Simulation summary

HgPbSSe [P2/m] / r2SCAN / cell volume per atom 25.2 Å³/atom
Pd4Cu5 [Immm] / MACE-MPA-0 (machine-learned potential) / cell volume per atom 13.6 Å³/atom
KRb3I4 [Cmmm] / LDA / cell volume per atom 43.6 Å³/atom
HfTiNi2Si2 (hafnium titanium nickel silicide) [R3m] / HSE06 / cell volume per atom 14.9 Å³/atom
MgPb5Se3Te3 [P3m1], (11-20) biaxial strain, ε = -1.5% / r2SCAN / cell volume per atom 30.1 Å³/atom
TaPtCoZn intermetallic [F-43m] / PBEsol (remark: not the ground state) / cell volume per atom 14.1 Å³/atom
C22H17N [C2], at a pressure of 1 GPa / PET-OMAD-S+D3(BJ) (machine-learned potential) / cell volume per atom 8.4 Å³/atom [observed: C22H17N (C2) at ambient pressure: volume 9.67 Å³/atom (133 K, diffraction)]
Mg3SnSeTe3 [R3m] / r2SCAN / cell volume per atom 26.6 Å³/atom
Rh3Ni3Ru2Al8 intermetallic [P4/mmm], (001) biaxial strain, ε = -0.5% / PBEsol / cell volume per atom 12.6 Å³/atom
MnSnS3 (manganese tin sulfide) [P2_1/m], FM spin arrangement / rev-vdW-DF2 / cell volume per atom 23.1 Å³/atom
SbB4N5 [I-4] / HSE06 / cell volume per atom 7.6 Å³/atom
InSc3N4 [Imm2] / revTPSS / cell volume per atom 13.9 Å³/atom
BaYMn4P4 (barium yttrium manganese phosphide) [P4/mmm] / SevenNet-l3i5 (machine-learned potential) / cell volume per atom 16.5 Å³/atom
VCo intermetallic [Pm-3m], +1.5% uniaxial deformation along [111] / MEAM (force field) / cell volume per atom 11.4 Å³/atom
CdBAsO5 [P3_121] / MACE-MPA-0 (machine-learned potential) / cell volume per atom 11.7 Å³/atom
Cs2LiBiCl6 (cesium lithium bismuth chloride) [Fm-3m] / LDA / cell volume per atom 27.1 Å³/atom
Br [C2/m], at a pressure of 6 GPa / rVV10 / cell volume per atom 25.9 Å³/atom [observed: Br (Cmce) at ambient pressure: volume 31.89 Å³/atom (5 K, diffraction)]
LiSr2AgP2 (lithium strontium silver phosphide) [P-6m2] / r2SCAN / cell volume per atom 22.8 Å³/atom
Sc2SO5 [P1], at a pressure of 5 GPa / HSE06 / cell volume per atom 11.6 Å³/atom
Ti4CoSe8 (titanium cobalt selenide) [C2/m] / r2SCAN / cell volume per atom 20.4 Å³/atom
C4H4GaI3N2 [P-1] / rVV10 / cell volume per atom 19.1 Å³/atom [observed: volume 19.56 Å³/atom (123 K, diffraction)]
FePd4Ni4 intermetallic [I4/mmm] / r2SCAN / cell volume per atom 12.9 Å³/atom
Sb2Se2Te [R3m] / r²SCAN+D3(BJ) / cell volume per atom 28.8 Å³/atom [observed: volume 28.79 Å³/atom (diffraction)]
Ag4Al3GaTe8 (silver aluminum gallium telluride) [Cm], -1.5% uniaxial deformation along [001] / SevenNet-l3i5 (machine-learned potential) / cell volume per atom 31.7 Å³/atom
CoPt2Pd intermetallic [P4/mmm] / WC / cell volume per atom 14.0 Å³/atom
Sc4AuHgC2 (scandium gold mercury carbide) [P-6m2] / MS-B86bl / cell volume per atom 17.6 Å³/atom
Pb2Si5C5Sn2 [R3m] / MACE-MPA-0 (machine-learned potential) / cell volume per atom 17.6 Å³/atom
rutile SnO2 [P4_2/mnm], +0.8% uniaxial deformation along [110] / PBEsol / cell volume per atom 12.2 Å³/atom [observed: unstrained SnO2 (P42/mnm): volume 11.91 Å³/atom (diffraction)]
V6Rh7Al16 intermetallic [I4/mmm] / PBE / cell volume per atom 15.0 Å³/atom
NbMoS4 (niobium molybdenum sulfide) [R3m], at a pressure of 1.5 GPa / rev-vdW-DF2 / cell volume per atom 17.8 Å³/atom
RbInBiH [P3m1] / MS2 / cell volume per atom 30.9 Å³/atom
N2O [Pnma] / r²SCAN+D3(BJ) / cell volume per atom 14.4 Å³/atom